Computed values

TiIrFeGe (I-4m2) by r2SCAN meta-GGA → volume per atom 13.3 Å³/atom
Sr2Ca4TeSe4S (C2) by HSE06 hybrid DFT → calculated band-gap energy 2.81 eV
FrGaTe2 (P63/mmc) by r2SCAN meta-GGA → volume per atom 35.4 Å³/atom
K2Sn2Se5S (P1) by r2SCAN meta-GGA → static k value 11.3
CuAgGe4P6 (Cm) by DFT-LDA → electronic density of states near the Fermi level (within about 0.4 eV) 0.137 states/eV per atom
Na2RuBr6 (Fm-3m) by DFT (PBEsol) → net magnetization 0.22 μ_B/atom
TiVRu2Si4 (P4/mmm) by PBEsol+SOC → electronic density of states near the Fermi level (within about 0.2 eV) 0.593 states/eV per atom
ScMnNiPt (F-43m), at the lattice parameters of ScMnRhPt by HISS (remark: without LO-TO splitting) → top zone-centre optical mode 268 cm-1
AlGaSnI6 (R3), +1% uniaxial deformation along [1-100] by r²SCAN+D3(BJ) → lattice constant c 23.38 Å, theoretical density 4.372 g/cm³, nearest-neighbor distance averaged over all atoms 2.628 Å, shortest bond length from I to its first coordination sphere 2.559 Å, d_max from I to its first coordination shell 2.667 Å, avg. transverse strain ε_T -0.199 %
AuLaO2 (R-3m) by DFT (PBEsol) → volume per atom 18.9 Å³/atom
Cu2GaScS4 (I-42m) by HSE06 hybrid DFT → calculated smallest direct gap 2.433 eV
MoIr5 (Cmmm), under 16 GPa by HSE06 hybrid DFT → calculated band-gap energy 0.00 eV
ordered PbSe0.5Te0.5 (R-3m), -1.5% isotropic strain within the (0001) plane by r2SCAN meta-GGA → volume per atom 31.6 Å³/atom
Sc3AsS2Se4 (Cm) by DFT-LDA → volume per atom 21.3 Å³/atom
Ba4Au2AsP (P2/m) by r²SCAN+D3(BJ)-ATM (remark: doubtful) → conduction-band effective mass 0.31 mₑ
CoInO4 (P21/c) by HSE06 hybrid DFT (remark: doubtful) → calculated band-gap energy 0.76 eV
ordered Hg0.25Zn0.75O (P-4m2) by DFT (PBEsol) (remark: without LO-TO splitting) → top zone-centre optical mode 512 cm-1
half-Heusler TiPtSn by DFT (PBEsol) → bulk elastic modulus 152 GPa
Ta2Ge (I4/mmm) by PET-MAD-S 1.6 (machine-learned potential) → ΔH_f -0.15 eV per atom
MgZn2Te3 (Pmn2_1) by DD-PBE0 → calculated smallest direct gap 2.418 eV
ordered Ga0.25Al0.75N (R-3m), -1.5% uniaxial deformation along [1-100] by r2SCAN meta-GGA → lattice constant c 28.35 Å, theoretical density 5.089 g/cm³, nearest-neighbor distance averaged over all atoms 2.007 Å, shortest bond length from Al to its first coordination sphere 1.997 Å, d_max from Al to its first coordination shell 2.037 Å, avg. transverse strain ε_T 0.265 %
CsLiSnF6 (P312), at the lattice parameters of CsLiTiF6 by DFT-LDA → calculated smallest direct gap 5.406 eV
MoN2 (P-6m2), under 5 GPa by r2SCAN meta-GGA → ΔV/V_0 -1.437 %
Sc2InYN4 (Cmmm) by DFT (PBEsol) (remark: doubtful: two programs disagree under PBEsol) → reciprocal of the direction-averaged inverse hole effective mass 0.744 mₑ
Ba2CaAu (Amm2) by DFT (PBEsol) (remark: without LO-TO splitting) → top zone-centre optical mode 145 cm-1
alpha-ZrCr2 by rVV10 → electronic density of states near the Fermi level (within about 0.2 eV) 0.708 states/eV per atom
Co2NiZnN (P4/mmm) by r2SCAN meta-GGA → volume per atom 10.4 Å³/atom
Si3Sb4 (P6_3/m) by PET-OMat-S (machine-learned potential) (remark: without LO-TO splitting) → top zone-centre optical mode 321 cm-1
Cu2GaBTe4 (I-4), +1% uniaxial deformation along [100] by r2SCAN meta-GGA → volume per atom 24.5 Å³/atom
SrCa3Te2S2 (Cmmm) by DFT (PBEsol) → ΔH_f -1.84 eV per atom
cinnabar-type HgO by HSE06+D3(BJ) → volume per atom 16.3 Å³/atom; vs measured: HgO (Imm2): volume = 16.13 Å³/atom (diffraction)
SnHfSi2O8 (Cmm2) by mTASK → reciprocal of the direction-averaged inverse hole effective mass 1.824 mₑ